With r2SCAN, we obtain for a neutral S vacancy (site 5 of 5) in ZnS (space group Cm) (30-atom cell) a calculated widest gap near the Fermi level of 2.452 eV and a calculated gap between filled and empty levels of 2.452 eV. When undoped ZnS (F-43m) is measured, the band gap is 3.7 eV (295 K, optical transmission).
Calculations on GaAlN2 (space group Pmc2_1) with HSE06@PBE yield a calculated widest gap near the Fermi level of 4.345 eV and a calculated gap between filled and empty levels of 4.345 eV.
Calculations on a neutral O vacancy (2-fold site) in HfSnSiGeO8 (space group I-4m2) (24-atom cell) with HSE06@PBE yield a calculated widest gap near the Fermi level of 2.004 eV and a calculated gap between filled and empty levels of 1.534 eV.
With PBE+D3(BJ), we obtain for Si substituting for Sb in zinc-blende GaSb (space group F-43m) (1 in 16) a calculated widest gap near the Fermi level of 0.325 eV and a calculated gap between filled and empty levels of 0.000 eV. Experimentally, undoped GaSb (sphalerite, F-43m) has a band gap of 0.7 eV.
Calculations on P at the Te position (P(Te)) in a sheet of BiSbSe2Te (1/7 substitution) with r²SCAN+D3(BJ)-ATM yield a calculated widest gap near the Fermi level of 1.030 eV and a calculated gap between filled and empty levels of 0.000 eV.
Calculations on In at the Ti position (In(Ti)) in rutile (TiO2) (biaxial ε∥ = +1.2% on (001), 12.5% In) with GFN1-xTB (tight binding) yield a calculated widest gap near the Fermi level of 1.553 eV and a calculated gap between filled and empty levels of 0.000 eV. Experiment gives undoped TiO2 (rutile, P42/mnm) a band gap of 3.0 eV.
With PBE, we obtain for a neutral Se vacancy in MgGeSSe (space group R3m) (28-atom cell) a calculated widest gap near the Fermi level of 0.871 eV and a calculated gap between filled and empty levels of 0.871 eV.
Calculations on Ga at the Mg position (Ga(Mg)) in ilmenite MgSnO3 (1/8 substitution) with LDA yield a calculated widest gap near the Fermi level of 2.206 eV and a calculated gap between filled and empty levels of 0.000 eV. Measurements on MgSnO3 (phase not stated) find an optical gap of 3.38 eV (film, direct allowed, spray-deposited from 1:1 Mg:Sn solution, annealed at 500 C, Tauc plot).
With PBEsol, we obtain for zinc-blende AlP (space group F-43m) a calculated widest gap near the Fermi level of 1.445 eV and a calculated gap between filled and empty levels of 1.445 eV. As measured, it has a band gap of 2.42 eV (zincblende, 300 K, indirect).
Calculations on a neutral O vacancy in alpha-cristobalite SiO2 (space group P41212) (24-atom cell) with HSE06@PBE yield a calculated widest gap near the Fermi level of 7.025 eV and a calculated gap between filled and empty levels of 7.025 eV. When undoped SiO2 (amorphous, fused silica) is measured, the band gap is 8.9 eV.
Calculations on CuAu-ordered InGaP2 (space group P-4m2) with r2SCAN yield a calculated widest gap near the Fermi level of 1.360 eV and a calculated gap between filled and empty levels of 1.360 eV. Experimentally, Ga0.5In0.5P (alloy, F-43m) has a band gap of 1.92 eV (298 K, totally disordered alloy, near 1:1 Ga:In).
Calculations on In3Al3AsSb5 (space group Pmm2) with HSE06 yield a calculated widest gap near the Fermi level of 1.025 eV and a calculated gap between filled and empty levels of 1.025 eV.
Calculations on Sn at the Sc position (Sn(Sc)) in TlScS2 (space group P6_3/mmc) (doped at 1 in 8, biaxially strained by +1% in the (0001) plane) with LDA (remark: doubtful: the moment doesn't fit the electron count, so bands are partly filled on this k-mesh) yield a calculated widest gap near the Fermi level of 0.451 eV and a calculated gap between filled and empty levels of 0.000 eV. Measurements on undoped TlScS2 (P63/mmc) find a band gap of 1.51 eV (optical).
Calculations on AlBN2 (space group P3m1) with PBE yield a calculated widest gap near the Fermi level of 4.250 eV and a calculated gap between filled and empty levels of 4.250 eV.
Calculations on HfSiO4 (space group I41/amd) with HSE06@PBE yield a calculated widest gap near the Fermi level of 7.344 eV and a calculated gap between filled and empty levels of 7.344 eV. As measured, HfSiO4 (amorphous) has a band gap of 6.0 eV.
With PBE, we obtain for neutral Sb on the Al site (Sb(Al)) (site 3 of 3) in GaAl3Sb4 (space group P1) (periodic cell with 32 atoms) a calculated widest gap near the Fermi level of 0.385 eV and a calculated gap between filled and empty levels of 0.000 eV.